{"compound": "cesium manganese iodide CsMnI3", "space_group": "P63/mmc, no. 194", "system": "(0001) biaxial strain, ε = -2.4%", "lab value": "unstrained CsMnI3 (P63/mmc): volume = 40.42 Å³/atom (diffraction)", "method": "PBE", "volume [Å³ per atom]": 41}
{"compound": "calcium barium hafnium oxide CaBaHf2O6", "space_group": "Amm2, no. 38", "method": "PBEsol", "volume [Å³ per atom]": 14}
{"compound": "B1 PbTe", "lab value": "volume = 33.36 Å³/atom (120 K, diffraction)", "method": "r2SCAN", "volume [Å³ per atom]": 35}
{"compound": "tantalum titanium tin selenide TaTi2SnSe8", "space_group": "P2/m, no. 10", "system": "2 GPa", "method": "PBE+D3(BJ)", "volume [Å³ per atom]": 21}
{"compound": "NaMnNO4", "space_group": "Pnma, no. 62", "method": "PBE+U", "volume [Å³ per atom]": 11}
{"compound": "Ba3ZrTi2O9", "space_group": "P4/mmm", "system": "+0.5% biaxial strain in the (001) plane", "method": "rigid-ion Morse (force field)", "volume [Å³ per atom]": 14}
{"compound": "Ga2Al3P3As2", "space_group": "R3m, no. 160", "system": "(0001) biaxial strain, ε = -1.5%", "method": "PET-OMat-S (machine-learned potential)", "volume [Å³ per atom]": 21}
{"compound": "Cu-Ga-Cd compound CuGaCd", "space_group": "Pmmm, no. 47", "method": "PBEsol", "volume [Å³ per atom]": 18}
{"compound": "platinum sulfide PtS2", "space_group": "P-3m1, no. 164", "lab value": "volume = 18.26 Å³/atom (diffraction)", "method": "GFN1-xTB (tight binding)", "volume [Å³ per atom]": 16}
{"compound": "sodium vanadium nitride Na3V6N11", "space_group": "P4bm, no. 100", "system": "uniaxial strain ε = -2% along [100]", "method": "r2SCAN", "volume [Å³ per atom]": 14}
{"compound": "chromium manganese silicide Cr3MnSi4", "space_group": "R3, no. 146", "system": "(0001) biaxial strain, ε = -1.6%", "method": "LDA", "volume [Å³ per atom]": 11}
{"compound": "Cs6OI4", "space_group": "R-3c, no. 167", "method": "SevenNet-0 (machine-learned potential)", "volume [Å³ per atom]": 53}
{"compound": "tungsten molybdenum silicide W2MoSi6", "space_group": "C222, no. 21", "system": "5 GPa", "method": "LDA", "volume [Å³ per atom]": 13}
{"compound": "ordered Sn0.5Ge0.5", "space_group": "R-3m, no. 166", "method": "PBEsol", "volume [Å³ per atom]": 30}
{"compound": "scandium aluminum gallium oxide ScAlGa2O6", "space_group": "R3, no. 146", "method": "PBEsol", "volume [Å³ per atom]": 10}
{"compound": "calcium tin hafnium oxide CaSnHf2O6", "space_group": "P4/mmm, no. 123", "method": "r2SCAN", "volume [Å³ per atom]": 14}